In experiments on Bi2O3 (α, P21/c), the density is 9.2 g/cm³ (directly measured density). At the PBEsol level, Bi2O3 (space group R-3c, rhombohedral) shows a ρ of 9.699 g/cm^3, a mean NN distance of 2.277 Å, an a of 6.304 Å and a ⟨d_NN⟩ (Bi site, 6-fold coordination) of 2.383 Å.

At the PBEsol level, Ta3W2Al5 (space group P4/mmm) shows a ρ of 10.92 g/cm^3, a mean NN distance of 2.773 Å, an a of 2.773 Å, a lattice parameter c of 20.67 Å and a ⟨d_NN⟩ (Al site, 12-fold coordination) of 2.824 Å.

At the PBE level, CoRuNi2Si4 (space group Pm) shows a ρ of 6.470 g/cm^3, a mean NN distance of 2.320 Å, an a of 5.422 Å, a b-axis length of 3.032 Å, a lattice parameter c of 6.084 Å and a β angle of the conventional unit cell of 90.06 °.

At the r²SCAN level, RuPdGe2 (space group Pmc21, orthorhombic) shows a ρ of 9.544 g/cm^3, a mean NN distance of 2.477 Å, an a of 3.236 Å, a b-axis length of 6.530 Å, a lattice parameter c of 5.809 Å and a ⟨d_NN⟩ (Ru site, 10-fold coordination) of 2.712 Å.

At the rev-vdW-DF2 level, BaSn3O4 (space group Cm, monoclinic) shows a ρ of 6.262 g/cm^3, a mean NN distance of 2.186 Å, an a of 5.255 Å, a b-axis length of 4.851 Å, a lattice parameter c of 11.60 Å and a β angle of the conventional unit cell of 90.94 °.

According to PBEsol, In2Ga3TlSb6 (space group Pmm2, orthorhombic) has a ρ of 5.969 g/cm^3, a mean NN distance of 2.711 Å, an a of 4.475 Å, a b-axis length of 13.44 Å, a lattice parameter c of 6.353 Å and a ⟨d_NN⟩ (Tl site, 4-fold coordination) of 2.840 Å.

According to PBEsol, In4As3Sb (space group Pc, monoclinic) has a ρ of 5.615 g/cm^3, a mean NN distance of 2.655 Å, an a of 7.586 Å, a b-axis length of 8.786 Å, a lattice parameter c of 7.575 Å and a β angle of the conventional unit cell of 109.3 °.

At the PBE+D3(BJ) level, Ga2SeS (space group P-3m1, trigonal) (P-3m1 order with 17% unlike pairs) shows a ρ of 4.487 g/cm^3, a mean NN distance of 2.416 Å, an a of 3.693 Å and a lattice parameter c of 31.40 Å.

According to PBE, Sr2NiOsO6 (space group P4/mmm, tetragonal) has a ρ of 7.004 g/cm^3, a mean NN distance of 2.121 Å, an a of 5.585 Å, a lattice parameter c of 3.953 Å and a ⟨d_NN⟩ (Ni site, 6-fold coordination) of 2.000 Å.

At the r²SCAN level, Zr7As4O8 (space group P-1) shows a ρ of 5.553 g/cm^3, a mean NN distance of 2.213 Å, an a of 6.544 Å, a b-axis length of 6.863 Å, a lattice parameter c of 7.968 Å and a ⟨d_NN⟩ (As site, 4-fold coordination) of 2.705 Å.

Experimentally, V2C (P-3m1) has a density of 5.75 g/cm³ (Mo2C type, x-ray) and a = 2.906, c = 4.597 Å (Mo2C type, pseudohexagonal). At the PBEsol level, V2C (space group P-3m1, trigonal) shows a ρ of 5.918 g/cm^3, a mean NN distance of 2.012 Å, an a of 2.868 Å, a lattice parameter c of 4.487 Å and a ⟨d_NN⟩ (V site, 3-fold coordination) of 2.012 Å.

According to PBEsol, In2AlSb2As (space group P3m1, trigonal) has a ρ of 5.200 g/cm^3, a mean NN distance of 2.639 Å, an a of 4.428 Å, a lattice parameter c of 10.81 Å and a ⟨d_NN⟩ (Sb site, 4-fold coordination) of 2.751 Å.

Measurements on Cs2Se3 (Cmc21) find a = 8.015, b = 11.406, c = 8.282 Å (diffraction, on the paper's own axes). At the PBEsol level, Cs2Se3 (space group Cmc21) shows a ρ of 4.639 g/cm^3, a mean NN distance of 2.851 Å, an a of 7.741 Å, a b-axis length of 11.57 Å, a lattice parameter c of 8.039 Å and a d_avg (Cs site to first-shell neighbours) of 3.709 Å.

According to PBEsol, Hf4Sn3 (space group P6/mmm) has a ρ of 11.85 g/cm^3, a mean NN distance of 2.837 Å, an a of 5.737 Å, a lattice parameter c of 5.263 Å and a ⟨d_NN⟩ (Sn site, 12-fold coordination) of 3.052 Å.

When BaRuO3 (Pm-3m) is measured, a = 4.006 Å (powder X-ray diffraction). According to PBEsol, cubic perovskite BaRuO3 (space group Pm-3m) has a ρ of 7.509 g/cm^3, a mean NN distance of 2.158 Å, an a of 3.986 Å and a ⟨d_NN⟩ (Ba site, 12-fold coordination) of 2.819 Å.

At the PBE level, Eu2CrMnSb4 (space group Imm2) shows a ρ of 7.230 g/cm^3, a mean NN distance of 2.965 Å, an a of 4.334 Å, a b-axis length of 4.359 Å, a lattice parameter c of 21.84 Å and a d_avg (Sb site to first-shell neighbours) of 3.059 Å.